Simulation summary

[DFT (r2SCAN)] Pt6Ni5P (platinum nickel phosphide) in Immm, (0 0 1) surface, 5.7 Å film: E_vac − E_F = 5.11 eV
[DFT (PBEsol)] Mg2La8In in C2/m, (001) surface, 15.2 Å film: density of states within about 0.2 eV of the Fermi energy = 1.200 states/eV per atom
[DFT (r2SCAN)] MgScS2 (magnesium scandium sulfide) in R-3m, (11-20) surface, 7.2 Å film: density of states within about 0.2 eV of the Fermi energy = 0.698 states/eV per atom
[DFT (r2SCAN)] RbNaCuAs (rubidium sodium copper arsenide) in P21/m, neutral Cu on the As site, 32-atom cell: average outward relaxation of the first-neighbor shell around the defect = -0.065 Å, maximum host-atom displacement Δr_max = 0.402 Å
[r2SCAN+SOC] IrPdGe2 (iridium palladium germanide) in Pmn21, neutral Ge on the Pd site, 32-atom cell, from the pure elements (remark: doubtful: it includes the strain energy of another functional's geometry): E_form = 2.69 eV
[DFT (PBEsol)] AgRhSnS4 in Imma, neutral S-on-Rh antisite, 28-atom cell, from the pure elements: E_form = 3.50 eV
[PET-OMAD-S (machine-learned potential)] HfZr2PtAu2Al3 in Amm2: mean atomic volume = 17.8 A^3/atom
[OFR2] Pt-Ni-Au compound Pt4NiAu in P4/mmm, neutral Pt vacancy (next to 4 Ni and 8 Pt), 24-atom cell: density of states within about 0.4 eV of the Fermi energy = 1.159 states/eV per atom, spin polarisation in the vicinity of the Fermi level = -12.43 %, net spin magnetisation per cell = 4.989 Bohr magnetons, largest atomic spin magnetic moment = 0.792 Bohr magnetons
[DFT (r2SCAN)] Sc-Ru-Co compound Sc2RuCo in P4/mmm, Pd-for-Co substitution, 1 in 8: ΔE_sub = -1.57 eV
[hybrid DFT (HSE06)] LiNbO3-type magnesium metatitanate, Fe-for-Mg substitution, 1 in 8 (remark: doubtful: it includes the strain energy of another functional's geometry): ΔE_sub = 2.70 eV
[SevenNet-0 (machine-learned potential)] AgTlGeF6 in P312: bulk modulus = 21 GPa
[r2SCAN+rVV10] Fe-Ni compound Fe3Ni2 in Pmna, (1 0 0) surface, 8.0 Å film: E_vac − E_F = 4.91 eV
[HSE12s] ordered Mg0.25Zn0.75Te in Amm2, Cd-for-Zn substitution (site 1 of 2), 16.7% Cd: calculated largest energy gap near the Fermi level = 2.163 eV, calculated electronic gap between occupied and empty levels = 2.163 eV; vs experiment: undoped Mg0.25Zn0.75Te (alloy, F-43m): band gap = 2.4 eV (UV-vis-NIR transmittance)
[DFT (PBEsol)] Ba-Mg-In-Ga compound BaMgIn3Ga in P3m1: mean atomic volume = 26.6 A^3/atom
[DFT (LDA)] Au2Cu2Sn3Bi in P3m1, (11-20) surface, 6.4 Å film (remark: doubtful): density of states within about 0.2 eV of the Fermi energy = 0.450 states/eV per atom
[r2SCAN+D3(BJ)] TiSnS3Se in Pm: directionally averaged hole effective mass (harmonic mean) = 0.459 mₑ
[MS1] Pt-Ag compound Pt8Ag in P-31m, (0001) surface, 13.6 Å film: E_vac − E_F = 5.74 eV
[DFT (r2SCAN)] Fe2SnBiO6 (iron tin bismuth oxide) in R3 (remark: not the ground state): spin polarisation in the vicinity of the Fermi level = -100 %, largest atomic spin magnetic moment = 3.856 Bohr magnetons
[DFT (PBEsol)] ordered GaP0.5Sb0.5, (010) surface slab, about 7 Å thick ({11-20} on the underlying hexagonal axes) (remark: doubtful): density of states within about 0.2 eV of the Fermi energy = 0.378 states/eV per atom
[r2SCAN+SOC] Ti2SiAs3 in P-4m2, neutral As-on-Si antisite, 48-atom cell, from the pure elements (remark: doubtful: it includes the strain energy of another functional's geometry): E_form = 0.30 eV
[DFT (r2SCAN)] ZrTi3Fe2As3 (zirconium titanium iron arsenide) in Amm2: VRH Poisson's ratio = 0.268, polycrystalline longitudinal elastic wave velocity v_l = 6.002 km s⁻¹, polycrystalline shear wave velocity = 3.380 km s⁻¹, Debye temperature from elastic constants = 451.0 K
[DFT (PBEsol)] HfTaSi in P4/nmm: calculated bandgap energy = 0.00 eV
[hybrid DFT (HSE06)] V-Ru-Ni compound V4Ru4Ni5 in I4/m (remark: doubtful: it includes the strain energy of another functional's geometry): formation energy per atom = -0.14 eV per atom
[hybrid DFT (HSE06)] ordered W0.75Mo0.25N in Pmn21, (0 1 0) surface, 11.4 Å film: calculated bandgap energy = 0.00 eV
[TASK] Pb5CdS3Se3 in Pmm2, I-for-S substitution (site 1 of 3), 1 in 6: calculated largest energy gap near the Fermi level = 1.528 eV, calculated electronic gap between occupied and empty levels = 0.000 eV
[DFT (r2SCAN)] V3Te in Pm-3n, Ta substituting for V, 1 in 24: density of states within about 0.4 eV of the Fermi energy = 0.609 states/eV per atom
[BEEF-vdW] CdHg3SeTe3 in R3m, Br-for-Se substitution, 1 in 4 (remark: doubtful: it includes the strain energy of another functional's geometry): ΔE_sub = -0.50 eV
[DFT (r2SCAN)] Sr2OTe in Cmcm: formation energy per atom = -2.42 eV per atom
[r2SCAN+SOC] Au3O4 (gold oxide) in P21/c, Pt-for-Au substitution (site 2 of 2), 1 in 12: density of states within about 0.4 eV of the Fermi energy = 0.339 states/eV per atom
[SevenNet-l3i5 (machine-learned potential)] Cd2TaNbO7 in Cm: bulk modulus = 96 GPa
[WC] HfPo in P63/mmc, (11-20) surface, 9.3 Å film: density of states within about 0.4 eV of the Fermi energy = 0.621 states/eV per atom
[hybrid DFT (HSE06)] tricalcium divanadate in C2/m: calculated bandgap energy = 5.06 eV; vs experiment: Ca3V2O8 (R3c): optical gap = 3.5 eV (fundamental absorption boundary, optical absorption)